DFT results

[AM05] Zr3Ag in Pm-3m, (001) biaxial strain, ε = -1.5%: mean atomic volume = 20.4 Å3/atom; vs measured: unstrained Zr3Ag (P4/mmm): volume 20.78 Å³/atom (diffraction)